## Ta3Al5 (Pmmm), neutral Al vacancy (site 2 of 4), 32-atom cell, Al-rich
rSCAN results
remark: doubtful: it includes the strain energy of another functional's geometry
defect formation energy: 1.60 eV

## Fe2Co2PtNi(110) (P4/mmm), t_film = 4.1 Å
DFT-PBEsol results
remark: doubtful
spin polarisation of the electronic states near the Fermi level: -51.47 %

## β-Ga2O3 (C2/m)
HSE06@PBE results
calculated band gap: 4.02 eV
measured: band gap 4.6 eV (beta, monoclinic, powder, 300 K, diffuse reflectance)

## MgCdSSe (P3m1)
DFT-PBEsol results
unit cell dimension a: 4.170 Å
unit-cell parameter c: 6.733 Å